DFT results

Mn2CrGeS6 (R3, no. 146) by SOGGA11 -> magnetization M 0.6 Bohr magnetons per atom
β-O (R-3m), at 1.5 GPa by TPSSh -> magnetization M 1.0 Bohr magnetons per atom
LaRuMnSi2 (C2) by HSE06 -> magnetization M 0.7 Bohr magnetons per atom
intermetallic RhCo7 (Fm-3m, no. 225), +1.5% biaxial strain in the (001) plane by r2SCAN -> magnetization M 1.8 Bohr magnetons per atom
intermetallic PuRu2 (P63/mmc, no. 194) by TASK (remark: doubtful) -> magnetization M 1.3 Bohr magnetons per atom
D03 Fe3Ge, +1% uniaxial strain along [111] by PBEsol -> magnetization M 1.3 Bohr magnetons per atom [experimental value: unstrained Fe3Ge (Fm-3m): saturation moment per atom = 1.323 μB (saturation magnetisation)]
strontium scandium iron oxide SrSc2FeO6 (R-3, no. 148) by r2SCAN+SOC -> magnetization M 0.2 Bohr magnetons per atom
rubidium manganese bromide Rb2MnBr4 (Fmmm, no. 69), +2% uniaxial strain along [001], other dimensions held by PBEsol -> magnetization M 0.0 Bohr magnetons per atom